Simulation summary

rhombohedral HgZnSSe [R3m], -1.5% biaxial strain parallel to (0001); Stillinger-Weber (force field); volume 23.5 Å³ per atom
MnV2S6 [C2/m]; r2SCAN+D3(BJ) (remark: doubtful; without LO-TO splitting); top optical phonon 407 cm⁻¹
rhombohedral InAl₄Sb₃As₂ [R3m], using the GaAl₄Sb₃As₂ cell parameters; HSE06 hybrid DFT; calculated band gap 1.25 eV
cubic Sr₃AlO [Pm3̄m]; optB88-vdW; density of states within about 0.2 eV of the Fermi level 1.019 states/eV per atom
trigonal CaRhO₆Cl [P312]; GGA-PBEsol (remark: doubtful); static permittivity 19.6
L12 TiAl3 [Pm-3m], +3% shear strain between [110] and [001]; GGA-PBEsol; lowest optical phonon at the zone centre (negative if imaginary) 258.2 cm⁻¹
W4Mo3 [R-3m]; HSE06 hybrid DFT; density of states within about 0.2 eV of the Fermi level 0.362 states/eV per atom
tetragonal Ba₂RuRhGe₂ [P4̄m2], uniaxial strain ε = -1% along [100]; GGA-PBEsol; density of states within about 0.2 eV of the Fermi level 0.602 states/eV per atom; energy relative to the unstrained cell 0.784 meV/atom; uniaxial stress, positive in tension -0.944 GPa
trigonal CsSrTlCl₆ [P312]; HSE06 hybrid DFT; calculated smallest direct gap 3.843 eV
tetragonal Hf₂TaNi [P4/mmm]; HSE06 hybrid DFT; volume 18.1 Å³ per atom
L12 TiCo3 [Pm-3m], -0.75% biaxial strain in the (001) plane; WC; density of states within about 0.2 eV of the Fermi level 1.125 states/eV per atom; mean Fermi velocity 2.395 10⁵ m/s; spin polarisation near the Fermi level -76.38 %; largest spin moment on one atom 1.139 μB
orthorhombic SnS [Pnma], uniaxial strain ε = +1.2% along [001]; MS0; volume 25.2 Å³ per atom [expt.: unstrained SnS (Pnma): volume 24.31 Å³/atom (diffraction)]
tetragonal Nb₁₀FeCo [I4/mmm]; r2SCAN+rVV10; volume 16.8 Å³ per atom
trigonal LaCoPoO₆ [P312], +4.5% biaxial strain parallel to (0001); r2SCAN meta-GGA (remark: doubtful); static permittivity 17.8
tetragonal Li₂MgZnBi₂ [P4̄m2]; GGA-PBEsol; energy of formation -0.30 eV per atom
orthorhombic WMo [Cmmm], using the TaMo cell parameters; HSE06 hybrid DFT; density of states within about 0.2 eV of the Fermi level 0.355 states/eV per atom; mean Fermi velocity 9.409 10⁵ m/s
tetragonal CuInSiTe₄ [I4̄]; PBEsol+D3(BJ); energy of formation -0.07 eV per atom
In3N2P [I-4m2]; GGA-PBEsol (remark: without LO-TO splitting); top optical phonon 492 cm⁻¹
HfTi3Sn2C6 [P3m1]; PET-MAD-S 1.6+D3(BJ) (machine-learned potential); elastic constant C44 53.46 GPa; Poisson's ratio (Hill average) 0.325; longitudinal speed of sound in a polycrystal 6.303 km/s; transverse speed of sound in a polycrystal 3.207 km/s; elastic Debye temperature 440.3 K
cubic MnRuNiAl [F4̄3m]; r2SCAN meta-GGA; density of states within about 0.2 eV of the Fermi level 0.396 states/eV per atom; mean Fermi velocity 1.971 10⁵ m/s; spin polarisation near the Fermi level 76.23 %; largest spin moment on one atom 3.485 μB
PbBr2 [Pnma], on the lattice of PbCl2; DD-RSH-CAM; calculated smallest direct gap 4.284 eV
hexagonal LiCu₆In [P6̄m2]; PET-OMAD-S (machine-learned potential); elastic constant C44 36.85 GPa; Poisson's ratio (Hill average) 0.337; longitudinal speed of sound in a polycrystal 4.506 km/s; transverse speed of sound in a polycrystal 2.236 km/s; elastic Debye temperature 320.0 K
orthorhombic NbSi₃CGe₃ [Pmm2]; HSE06 hybrid DFT; density of states within about 0.2 eV of the Fermi level 0.306 states/eV per atom
Cs2K2OAt2 [I4/mmm]; SG4; mean electron mass 0.29 electron masses
CsRbK2ZnSb2 [R3m], on the lattice of CsRbK2ZnAs2; HSE06 hybrid DFT; calculated band gap 1.59 eV
Al3B2As4Sb [R3m]; r2SCAN meta-GGA; energy of formation -0.06 eV per atom
tetragonal Ca₆AgAuIn₄ [I4/mmm]; HSE06 hybrid DFT; calculated band gap 0.00 eV
rhombohedral AgAlS₂ [R3̄m]; GGA-PBEsol; volume 19.3 Å³ per atom [expt.: AgAlS2 (P3m1): volume 18.14 Å³/atom (diffraction)]
rhombohedral NaKH₂ [R3m]; GGA-PBEsol (remark: doubtful); hole mass (harmonic mean over directions) 1.168 m_e
rhombohedral CaNi₄S₆O₂ [R3̄m]; HSE03; calculated band gap 0.00 eV
CdHg3ZnTe5 [R3m]; HSE06 hybrid DFT; calculated smallest direct gap 0.405 eV
rhombohedral Zn₅Se₃Te₂ [R3m]; Stillinger-Weber (force field); lowest optical phonon at the zone centre (negative if imaginary) 38.87 cm⁻¹